Simulation summary

formula; symmetry; system; theory; result; experimental value
tetragonal HfCoNiSi2; I-4m2, No. 119; (100) face, 5.5 Å slab; PBEsol; surface energy σ 2.64 J/m²; -
tetragonal Pt2Si; I4/mmm, No. 139; -; PBEsol; average volume per atom 15.3 Å3/atom; volume 15.49 Å³/atom (diffraction)